{"compound": "lucabindiite (KAs4O6Cl)", "method": "r²SCAN", "optical dielectric constant calculated with r2SCAN": 3.53}
{"compound": "Li4 Mg1 P2", "space_group": "R3m", "method": "r²SCAN", "optical dielectric constant calculated with r2SCAN": 6.63}
{"compound": "hexagonal antiperovskite Ba3SbN", "method": "r²SCAN", "optical dielectric constant calculated with r2SCAN": 9.01}
{"compound": "α-Li3BN2", "method": "r²SCAN", "optical dielectric constant calculated with r2SCAN": 3.65}
{"compound": "As2 B1 Tl1", "space_group": "I-42d", "method": "r²SCAN", "optical dielectric constant calculated with r2SCAN": 17.88}
{"compound": "sapphire (Al2O3)", "expt.": "electronic permittivity = 3.1 (single crystal, 300 K)", "method": "r²SCAN", "optical dielectric constant calculated with r2SCAN": 3.05}
{"compound": "H1 In1 S1 Si1", "space_group": "P-3m1", "method": "r²SCAN", "optical dielectric constant calculated with r2SCAN": 5.94}
{"compound": "CsBrF", "space_group": "I4/mmm", "method": "r²SCAN", "optical dielectric constant calculated with r2SCAN": 2.77}
{"compound": "Ca2 Cl1 F2 I1", "space_group": "P4mm", "method": "r²SCAN", "optical dielectric constant calculated with r2SCAN": 3.29}
{"compound": "Ca1 Li1 P1", "space_group": "Pnma", "method": "r²SCAN", "optical dielectric constant calculated with r2SCAN": 7.30}
{"compound": "M'-type LuTaO4", "expt.": "electronic permittivity = 4.18 (M'-type fergusonite, P2/a, ceramic, 300 K, infrared reflectivity fit)", "method": "r²SCAN", "optical dielectric constant calculated with r2SCAN": 4.40}
{"compound": "wolframite-type MgWO4", "method": "r²SCAN", "optical dielectric constant calculated with r2SCAN": 4.12}
{"compound": "Au1 I4 O12 Rb1", "space_group": "C2", "method": "r²SCAN", "optical dielectric constant calculated with r2SCAN": 3.90}
{"compound": "Li1 O2 Sc1", "space_group": "I4_1/amd", "method": "r²SCAN", "optical dielectric constant calculated with r2SCAN": 3.94}
{"compound": "Ag1 O5 Si1 Ta1", "space_group": "Cc", "method": "r²SCAN", "optical dielectric constant calculated with r2SCAN": 4.07}
{"compound": "NbO(PO4)", "space_group": "P4/n", "method": "r²SCAN", "optical dielectric constant calculated with r2SCAN": 3.89}
{"compound": "LiC2O2", "space_group": "I4/m", "method": "r²SCAN", "optical dielectric constant calculated with r2SCAN": 2.39}
{"compound": "Cs2 O4 Te1", "space_group": "P4_122", "method": "r²SCAN", "optical dielectric constant calculated with r2SCAN": 2.94}
{"compound": "Ca3 In2 N4", "space_group": "C2/m", "method": "r²SCAN", "optical dielectric constant calculated with r2SCAN": 6.64}
{"compound": "Nb3 O10 Pb2 Tl1", "space_group": "Pmc2_1", "method": "r²SCAN", "optical dielectric constant calculated with r2SCAN": 5.36}
{"compound": "F6 Ge1 Li2", "space_group": "P4_2/mnm", "method": "r²SCAN", "optical dielectric constant calculated with r2SCAN": 2.06}
{"compound": "Ca1 O3 Ti1", "space_group": "R3c", "expt.": "Ca1 O3 Ti1 (Pnma): electronic permittivity = 6 (from n squared)", "method": "r²SCAN", "optical dielectric constant calculated with r2SCAN": 5.22}
{"compound": "Ruddlesden–Popper KLaTiO4", "method": "r²SCAN", "optical dielectric constant calculated with r2SCAN": 4.18}
{"compound": "Ge3(BO3)2", "space_group": "R-3c", "method": "r²SCAN", "optical dielectric constant calculated with r2SCAN": 4.01}